First-principles data

| compound | space group | case | observed | functional | remark | result |
|---|---|---|---|---|---|---|
| Co | Fd-3m | - | - | SevenNet-l3i5 (machine-learned potential) | - | energy with respect to the hexagonal close-packed structure 155.7 meV/atom |
| RuWN2 | P4/mmm, #123 | in the ZrWN2 lattice | - | r2SCAN+rVV10 | - | average DOS within approximately ±0.2 eV of the Fermi level 0.881 states/eV per atom; mean Fermi speed 3.303 10⁵ m/s |
| Y2GeSiO7 | Cm | +1.5% uniaxial strain along [001], other dimensions held | - | DFT-PBE | doubtful | hole effective mass (harmonic mean over directions) 3.485 m₀ |
| baddeleyite-type TiO2 | P21/c | - | volume = 8.68 Å³/atom (diffraction) | PET-OMat-S (machine-learned potential) | - | cell volume per atom 10 Å³/atom |
| ZnTa2O6 | P42/mnm | - | ZnTa2O6 (Pbcn): band gap = 4.36 eV | PW91+U | - | calculated energy gap 2.9 eV |
| La2NiIn5Ga5 | I-4m2, #119 | +1.6% (001) biaxial strain, out-of-plane dimension fixed | - | SevenNet-0 (machine-learned potential) | - | energy difference ΔE with respect to the unstrained lattice 3.692 meV/atom; ⟨σ∥⟩ (tension positive) 1.519 GPa |
| La2PbHfO6 | R-3, #148 | - | - | MACE-MPA-0 (machine-learned potential) | - | cell volume per atom 17 Å³/atom |
| ScYAl2O6 | P-3m1 | +1.6% biaxial strain in the (11-20) plane | - | DFT (LDA) | - | hole effective mass (harmonic mean over directions) 1.169 m₀ |